With PBE, we obtain for zinc-blende InP [F-43m] a GH of 31.78 GPa, a polycrystalline Young's modulus (Hill) of 81.19 GPa and an energy difference ΔE with respect to the R-3m phase of -105.4 meV/atom. In experiments on it, the shear modulus is 33 GPa and the Young's modulus is 95 GPa (polycrystal). With HSEsol, we obtain for an isolated sheet of Mg1 P2 S6 Ti1 (remark: not the ground state) a largest single-site spin moment (m_max) of 1.510 μ_B. With r²SCAN, we obtain for CaCN2 [R-3m] (+1% biaxial strain in the (0001) plane) a volume per atom of 14.8 Å³ per atom. In experiments on unstrained CaCN2 (R-3m), the volume is 14.54 Å³/atom (diffraction). Calculations on NbZrCrN3 [I4mm] with AM05 (remark: not the ground state) yield a calculated bandgap energy of 0.00 eV.